MgZn₂Te₃ (P3m1, #156), (11-20) surface plane, 4.4 Å thin film; HSE06@PBE; calculated energy gap 3.33 eV
Ti₂OS₂ (P-6m2, #187), (11-20) surface plane, 8.4 Å thin film; PBE; calculated energy gap 0.00 eV
NaNbO₃ (sodium niobate) (R3c, #161); r2SCAN; calculated energy gap 3.33 eV [experimental value: NaNbO3 (orthorhombic perovskite, Pbcm): band gap = 3.45 eV]
Hf₃S₅Se (R3, #146); HSE06@PBE; calculated energy gap 1.86 eV [experimental value: Hf3S5Se (alloy, P-3m1): band gap = 1.73 eV (300 K, optical absorption edge)]
Cu2Sb-type manganese aluminum germanide, (001) surface plane, 11.7 Å thin film; PW91; calculated energy gap 0.00 eV [experimental value: bulk MnAlGe (P4/nmm): band gap = 0 eV (metallic, no gap)]
CdSbS2Br (C2/m), (010) surface, 3.9 Å film; WC; calculated energy gap 2.47 eV
CaF2-type nickel disilicide, (111) surface plane, 12.4 Å thin film; PBEsol; calculated energy gap 0.00 eV
CaAl₂C₂ (P2/m, #10), (110) surface plane, 10.0 Å thin film; r2SCAN+D3(BJ); calculated energy gap 0.00 eV
ordered GeS₀.₂Se₀.₄Te₀.₄ (Cm, #8), (010) surface plane, 8.0 Å thin film; LDA; calculated energy gap 0.48 eV
germanium-III; HSE06 (remark: doubtful: the step to a band edge, which was taken from another method's bands, may not hold here); calculated energy gap 0.75 eV
ordered MnGa₀.₅Al₀.₅ (Pmmm, #47), (110) surface plane, 13.0 Å thin film; PW91; calculated energy gap 0.00 eV
Sb₂Se₃ (antimony selenide) (Pnma, #62), 2D sheet, 2L; LDA; calculated energy gap 0.69 eV [experimental value: bulk Sb2Se3 (Pnma): band gap = 1.2 eV (300 K)]
CdCl2-type CdBr2 (R-3m), sheet, 3 layers; r2SCAN+D4; calculated energy gap 3.59 eV [experimental value: bulk CdBr2 (R-3m): band gap = 4.5 eV]
GaAl4P5 (Imm2); LDA; calculated energy gap 1.49 eV
ordered In₀.₅Ga₀.₂₅Al₀.₂₅As (Pmm2, #25); HSE06; calculated energy gap 1.13 eV
orthorhombic cesium lead bromide, (010) surface plane, 4.5 Å thin film; HSE06@PBE; calculated energy gap 4.70 eV
Sc3In2GaN6 (R3); PBE0; calculated energy gap 3.29 eV
Mg2BrCl3 (C2/m); PBEsol+D3(BJ); calculated energy gap 5.02 eV
CsNa2BO3, (100) film, about 9 Å thick, with Se for the outermost O; PBE; calculated energy gap 1.61 eV
CdMgW2O8 (P2); LDA; calculated energy gap 3.02 eV
MgGeTi₂O₆ (R3, #146); HSE06; calculated energy gap 2.73 eV
chalcopyrite MgSnAs₂, (110) surface plane, 6.5 Å thin film; PBE; calculated energy gap 0.50 eV
CuPt-ordered In₀.₅Ga₀.₅P (R3m, #160), (11-20) surface plane, 8.0 Å thin film; LDA; calculated energy gap 1.28 eV [experimental value: bulk In0.5Ga0.5P (CuPt-ordered, R3m): band gap = 1.8 eV (298 K, spontaneously ordered sample, approximate value)]
Cu₂GeSe₃ (copper germanium selenide) (Cc, #9); PBEsol; calculated energy gap 0.00 eV [experimental value: band gap = 0.81 eV (300 K, optical absorption edge)]
ordered W₀.₅Mo₀.₅S₂ (C2/m, #12), 2D sheet, 1-layer slab; PBE0@PBE; calculated energy gap 3.03 eV [experimental value: W0.5Mo0.5S2 (alloy, P63/mmc): optical gap = 1.87 eV (1 layer, reflectance contrast at room temperature)]
Li2TaSbO6 (R-3), (11-20) surface, 10.4 Å film; HSE06@PBE; calculated energy gap 3.96 eV
10H-lead iodide, 2D sheet, 1-layer slab; PBE0@PBE; calculated energy gap 4.04 eV [experimental value: PbI2 (R-3m): band gap = 2.8 eV (film, 2 layers, scanning tunnelling spectroscopy)]
rhombohedral Sb (R-3m), (11-20) surface, 6.6 Å film; PBE; calculated energy gap 0.30 eV [experimental value: bulk Sb (amorphous): band gap = 0.1 eV]
ordered MoSe₁.₅Te₀.₅ (Pmc2₁, #26); HSE06@PBE; calculated energy gap 1.07 eV [experimental value: MoSe1.5Te0.5 (alloy, P63/mmc): optical gap = 1.42 eV (1 layer, photoluminescence peak)]
Mg₃SSe₂ (I-4m2, #119), (100) surface plane, 6.2 Å thin film; HSE06@PBE; calculated energy gap 3.56 eV
tolbachite (copper(II) chloride) (C2/m, #12), 2D sheet, 1-layer slab; r2SCAN+D3(BJ); calculated energy gap 0.81 eV
MgHg₂STe₂ (P3m1, #156), (11-20) surface plane, 4.5 Å thin film; HSE06; calculated energy gap 2.50 eV